Simulation summary

Experiment gives Bi1 Cl3 (Pna21) a density of 4.75 g/cm³ (printed as specific gravity). Within r²SCAN+D4, Bi1 Cl3 in P2_1/m, monoclinic is found to have a mass per unit volume of 4.38 g/cm³ and an E_compound − E_competing phases of 38 meV atom⁻¹.
AgAlSiS4 in Pc was studied in GGA-PBE, where its mean atomic volume equals 22 Å³/atom.
Cr1 O6 Ru1 Sr2 in P-3m1, trigonal was studied in r2SCAN meta-GGA, where its magnetization M equals 0.0 μB per atom.
Measurements on NiCl2 (R-3m) find a bulk modulus of 25.3 GPa. Within r²SCAN+U, CdCl2-type NiCl2 in R-3m, rhombohedral is found to have a compression modulus of 21 GPa.
Within r2SCAN meta-GGA, Ba1 Fe1 H6 Ti1 in P-6m2, hexagonal is found to have a mass per unit volume of 3.97 g/cm³, an E_compound − E_competing phases of 96 meV atom⁻¹, an E_coh of 3.18 eV per atom and a N(E_F) of 0.11 per eV per atom.
Within r²SCAN+rVV10, Ba2CrRuO6 in Fm-3m is found to have a largest atomic magnetic moment of 2.21 μ_B, a net magnetization of 0.00 T and an E(lowest non-FM order) − E(FM) of -293 meV per magnetic atom.
Within r²SCAN+rVV10, Cl6 K3 Si1 in C2/m, monoclinic is found to have a mass per unit volume of 1.90 g/cm³, an E_compound − E_competing phases of 51 meV atom⁻¹ and an E_coh of 3.43 eV per atom.
Ba1 Eu1 Te4 in P4/nbm, tetragonal was studied in GGA-PBE, where its largest atomic magnetic moment equals 6.81 μ_B, its net magnetization equals 0.00 T, its abs((N_↑ − N_↓)/(N_↑ + N_↓)) at E_F equals 0.0 % and its E(lowest non-FM order) − E(FM) equals -1 meV per magnetic atom.
Within rev-vdW-DF2, defect chalcopyrite ZnIn2Te4 (anion: Te) is found to have a reaction energy for hydrolysis to H2Te of 0.23 eV per H₂O.
Li6 O5 Pb2 in C2/m, monoclinic was studied in r2SCAN meta-GGA, where its mean atomic volume equals 13 Å³/atom.
CsPdBr3 in Pm-3m was studied in r²SCAN+rVV10, where its mass per unit volume equals 5.55 g/cm³, its E_compound − E_competing phases equals -25 meV atom⁻¹, its E_coh equals 3.05 eV per atom and its N(E_F) equals 0.24 per eV per atom.
When RbAu3Se2 (P-3m1) is measured, the volume is 28.17 Å³/atom (diffraction). Within r2SCAN meta-GGA, RbAu3Se2 in P-3m1 is found to have a mean atomic volume of 30 Å³/atom.
Within r2SCAN meta-GGA, U2AsS in R-3m (remark: the crystal is unstable) is found to have a negative of the reaction energy with ice of 3.26 eV per molecule.
Al1 Cs1 Te2 in C2/c, monoclinic was studied in HSEsol, where its formation energy per atom equals -1.0 eV per atom.
C2N2S in Cm was studied in r²SCAN+D4, where its mass per unit volume equals 1.43 g/cm³ and its E_compound − E_competing phases equals 668 meV atom⁻¹.
La1 Mo6 Se8 in R-3, rhombohedral was studied in r2SCAN meta-GGA, where its formation energy per atom equals -0.9 eV per atom.